With DFT-r2SCAN, we obtain for Fe2Ir3 in R-3m an atomic volume of 13.5 Å³/atom.

With DFT-PBEsol, we obtain for orthorhombic Ca-Ag-Ga compound Ca6AgGa5 in #65 an atomic volume of 23.7 Å³/atom.

Calculations on tetragonal In4SiCS2 in #121 with MS1 yield an atomic volume of 24.1 Å³/atom.

With r2SCAN+D3(BJ)-ATM, we obtain for rhombohedral cadmium iodide CdI2 in #166 an atomic volume of 36.5 Å³/atom. In experiments on it, the volume is 35.47 Å³/atom (diffraction).

Calculations on orthorhombic Fe-Cr-Mo-Mn compound Fe6CrMo2Mn3 in #71 with DFT-PBEsol yield an atomic volume of 11.6 Å³/atom.

Calculations on tetragonal hafnium platinum indium antimonide Hf2Pt2InSb in #122 with DFT-r2SCAN yield an atomic volume of 21.3 Å³/atom.

With SevenNet-l3i5+D3(BJ) (machine-learned potential), we obtain for monoclinic aluminum indium gallium nitride Al4InGa3N8 in #8 an atomic volume of 11.4 Å³/atom.

Calculations on orthorhombic Ti-Ru-Ir-Sn compound TiRuIrSn in #44 with r2SCAN+D3(BJ)-ATM yield an atomic volume of 15.5 Å³/atom.

Calculations on HfTi5Si4 in P4/m with PET-MAD-S 1.6 (machine-learned potential) yield an atomic volume of 15.7 Å³/atom.

With r2SCAN+D3(BJ)-ATM, we obtain for LaRhSn2 in Cmcm an atomic volume of 24.6 Å³/atom.

Calculations on trigonal Pd-Ni-Au-In compound PdNiAuIn2 in #156 with DFT-PBEsol yield an atomic volume of 17.7 Å³/atom.

With SevenNet-0 (machine-learned potential), we obtain for monoclinic rubidium sodium cadmium oxide RbNaCdO2 in #15 an atomic volume of 18.9 Å³/atom.